Calculated properties

Mg15PdHf16N32 (I-4m2), (101) surface by r2SCAN -> γ<sub>surf</sub> 1.65 J/m^2
Au2 Ba4 O8 Sr1 (I4/mmm) by HSE06 -> calculated min. direct gap 2.79 eV, calculated band gap in the presence of spin-orbit coupling 2.83 eV
In7 Ir8 K15 O30 (P-1) by r2SCAN -> formation energy per atom -1.44 eV/atom
K2Li4O3 (I4/mmm) by G₀W₀@r2SCAN -> calculated lowest direct G₀W₀ quasiparticle gap including SOC 5.89 eV, calculated offset of the smallest direct gap above the band gap in G0W0 with SOC 0.02 eV
Zr3O (P6222) by revTPSS -> mean atomic volume 17.7 Å³ per atom; vs measured: Zr3O (R-3c): volume = 17.83 Å³/atom (diffraction)
Cu4 Er1 Pd1 (F-43m) by r2SCAN (remark: 4f levels left out) -> calculated E<sub>gap</sub> 0.00 eV
Cl1 P1 Si1 (R3m) by r2SCAN+rVV10 -> bulk modulus K 31 GPa
pyrophanite (MnTiO3) (R-3) by r2SCAN+U -> ρ<sub>calc</sub> 4.59 g/cm³, decomposition energy (negative if stable) -32 meV atom⁻¹; vs measured: density = 4.54 g/cm³ (pyrophanite)
CoBe12 (I4/mmm) by r2SCAN -> ρ<sub>calc</sub> 2.67 g/cm³, decomposition energy (negative if stable) 59 meV atom⁻¹, cohesive energy 3.88 eV/atom, electronic DOS g(E<sub>F</sub>) 0.15 per eV per atom; vs measured: density = 2.493 g/cm³ (X-ray density)
In1 La3 Se6 (P2<sub>1</sub>2<sub>1</sub>2) by r2SCAN -> formation energy per atom -1.94 eV/atom
Tb3Ni4P4 (Immm), (103) surface, no spin by r2SCAN -> γ<sub>surf</sub> 1.48 J/m^2
C6 Ca1 Ge4 Hf12 Pb1 (P-6) by r2SCAN (remark: the magnetic order is undecided) -> magnetic moment per atom 0.05 μB/atom
Ba3 Ga3 Ge2 O14 Ta1 (P321) by r2SCAN -> ρ<sub>calc</sub> 5.75 g/cm³, decomposition energy (negative if stable) -21 meV atom⁻¹, cohesive energy 5.64 eV/atom
K4MgS3 (P-1) by HSE06 -> calculated min. direct gap 3.75 eV
NaZr6C2 (P-3m1) by r2SCAN -> mean atomic volume 20.4 Å³ per atom
Li2In (Cmcm) by r2SCAN -> mean atomic volume 18.6 Å³ per atom